Computed values

* La2RuAlO6 (P4/mmm), at 4.5 GPa: DFT (PBEsol) volume change -2.020 %
* Sb2Se3, sheet, -1% biaxial strain in its plane: DFT (PBE) ionisation energy 5.2 eV
* HfPd6Ge3Si3 (No. 187): PET-OMat-S (machine-learned potential) volume per atom 16 Å^3/atom
* Mg2SSe (P-4m2), +2.4% biaxial strain in the (001) plane: DFT (PBE) cell length a 4.231 angstrom, lattice constant c 5.631 angstrom, density 2.630 g/cm³, mean NN distance 2.520 angstrom, minimum first-shell coordination distance d_min of Se 2.587 angstrom, distance from Se to its farthest first-shell neighbor 2.587 angstrom
* Li3OCl (Pm-3m), +0.75% biaxial strain in the (111) plane: DFT (PBE) E_strain 0.557 meV atom⁻¹, average in-plane stress (tensile positive) 0.970 GPa
* ordered ZrSi0.5Ge0.5 (No. 47): PET-MAD-S 1.6 (machine-learned potential) lowest optical phonon frequency at Γ (imaginary shown as negative) -46.01 cm⁻¹
* PtNi3Ga4 (R3), +1.5% biaxial strain in the (0001) plane: DFT (PBEsol) calculated bandgap energy 0.0 eV
* Zr4AlInN2 (No. 187): PET-OMAD-S (machine-learned potential) lowest optical phonon frequency at Γ (imaginary shown as negative) 66.76 cm⁻¹
* In5Al3P7As (No. 8), biaxially strained by -3% in the (001) plane: DFT (PBEsol) cell length a 7.876 angstrom, cell parameter along the b axis 7.888 angstrom, lattice constant c 12.49 angstrom, density 4.269 g/cm³, mean NN distance 2.430 angstrom, minimum first-shell coordination distance d_min of In 2.505 angstrom
* CaCeCuO4 (Aem2), -1% biaxial strain in the (001) plane: MACE-MPA-0 (machine-learned potential) E_strain 1.335 meV atom⁻¹, average in-plane stress (tensile positive) -1.660 GPa
* CoFePt2Ni4 (No. 47): SCAN N(E) within ~0.2 eV of EF 0.770 states/eV per atom, spin polarization near EF -61.23 %, largest on-site spin moment 3.248 μ_B
* Cs2FI (No. 166), at p = 6 GPa: DFT (PBE) lowest optical phonon frequency at Γ (imaginary shown as negative) 65.85 cm⁻¹, mean electronic dielectric constant ε∞ 3.234
* zinc-blende mercury telluride, -1.6% [110] uniaxial strain: DFT-LDA lowest optical phonon frequency at Γ (imaginary shown as negative) 118.9 cm⁻¹
* Ag (silver) (No. 229): r2SCAN meta-GGA (remark: doubtful: it includes the strain energy of another functional's geometry) energy relative to the face-centred cubic (fcc) structure 25.26 meV atom⁻¹
* CuZnO2 (No. 115): DFT (PBE) formation energy -0.9 eV/atom
* 24R-silicon carbide: GFN1-xTB (tight binding) volume per atom 11 Å^3/atom [experiment: volume 10.37 Å³/atom (24-layer polytype, diffraction)]
* rock-salt indium nitride, at the lattice parameters of ZrN: DFT (PBEsol) (remark: without LO-TO splitting) highest optical phonon frequency at Γ 339 cm⁻¹ [experiment: InN (F-43m): highest zone-centre phonon 457 cm⁻¹ (film, Raman scattering)]
* zinc-blende GaN (F-43m), at 4 GPa: GFN1-xTB (tight binding) volume per atom 12 Å^3/atom [experiment: GaN (P63mc) at ambient pressure: volume 11.52 Å³/atom (diffraction)]
* CuCrTe2 (P-4m2): SevenNet-0 (machine-learned potential) volume per atom 28 Å^3/atom
* ordered HgSe0.4Te0.6 (No. 119): PET-OMAD-S (machine-learned potential) (remark: without LO-TO splitting) highest optical phonon frequency at Γ 153 cm⁻¹
* InGaZnO4 (R3m), -2% biaxial strain in the (0001) plane: CHGNet 0.3.0 (machine-learned potential) E_strain 6.584 meV atom⁻¹, average in-plane stress (tensile positive) -4.563 GPa
* ordered Mg0.75Hg0.25 (No. 194): revPBE (remark: doubtful: it includes the strain energy of another functional's geometry) formation energy -0.2 eV/atom [experiment: Mg3Hg (phase not stated): formation enthalpy -84.5 kJ/mol (298 K, Knudsen effusion mass spectrometry)]
* Na3SbO4 (sodium orthoantimonate) (No. 218), biaxially strained by -2% in the (111) plane: r2SCAN meta-GGA conduction-band effective mass 0.43 m0
* ScBi2AlO6 (No. 146): AM05 (remark: doubtful: it includes the strain energy of another functional's geometry) formation energy -2.2 eV/atom
* ZnWO4 (zinc tungstate) (No. 13), +1% [010] uniaxial strain: DFT (PBE) E_strain 0.358 meV atom⁻¹, stress along the uniaxial loading direction (positive for tension) 1.091 GPa
* Co3NiSi8 (No. 221), +0.8% [001] uniaxial strain: DFT (PBE) N(E) within ~0.4 eV of EF 0.304 states/eV per atom, E_strain 0.214 meV atom⁻¹, stress along the uniaxial loading direction (positive for tension) 0.748 GPa
* Mg6SeTe5 (No. 65), biaxially strained by +1.6% in the (001) plane: r2SCAN meta-GGA (remark: without LO-TO splitting) highest optical phonon frequency at Γ 202 cm⁻¹
* PdNi3Ge4 (Pm): PET-OMat-S (machine-learned potential) lowest optical phonon frequency at Γ (imaginary shown as negative) 92.74 cm⁻¹
* ScInGaN3 (P3m1), +2.25% uniaxial strain along [1-100], other dimensions held: PET-MAD-S 1.6 (machine-learned potential) E_strain 5.248 meV atom⁻¹, stress along the uniaxial loading direction (positive for tension) 5.336 GPa
* Hg3ZnS2Se2 (No. 139): PET-MAD-S 1.6 (machine-learned potential) volume per atom 22 Å^3/atom
* CuSbF2Br2 (No. 31): HSEsol calculated minimum direct energy gap 2.102 eV
* WMo3S6Se2 (Pm), +1% uniaxial strain along [010], other dimensions held: GW (G₀W₀@PBE) calculated minimum direct energy gap 1.908 eV